Calculated properties

crystal	symmetry	functional	lattice constant a [Å]	expt.
cubic strontium difluoride	Fm-3m	revTPSS	5.815	a = 5.79 Å (fluorite)